Calculated properties

- Li2MnFeO4 [P2], +0.75% uniaxial strain along [010]: PET-OMat-S (machine-learned potential) strain energy per atom 0.206 meV per atom, applied uniaxial stress (σ > 0 for tension) 0.957 GPa
- Li9P2N [R-3m], +3% biaxial strain in the (10-10) plane, other dimensions held: PBEsol electron band mass 0.39 m_0
- TaZrCN [P3m1], +2.4% uniaxial strain along [1-100], other dimensions held: PBEsol density of states within about 0.2 eV of the Fermi energy 0.734 states/eV per atom, average electron speed at the Fermi level 2.927 10⁵ m/s, strain energy per atom 9.309 meV per atom, applied uniaxial stress (σ > 0 for tension) 10.91 GPa
- NbV2Si6 [C222]: MACE-MPA-0 (machine-learned potential) formation energy -0.5 eV atom⁻¹
- TaRu [P4/mmm], +1% biaxial strain in the (001) plane: PBE strain along the (001) plane normal -1.115 %
- Pt2Mo-type VNi2 [Immm]: PET-OMAD-S (machine-learned potential) cell volume per atom 11 A^3/atom [observed: volume 11.57 Å³/atom (diffraction)]
- InAlSb2 [Cm], +0.75% biaxial strain in the (010) plane: PBEsol calculated band-gap energy 0.4 eV
- AlN, +1.5% biaxial strain in the (0001) plane: LDA cell volume per atom 10 A^3/atom [observed: unstrained AlN (P63mc): volume 10.43 Å³/atom (diffraction)]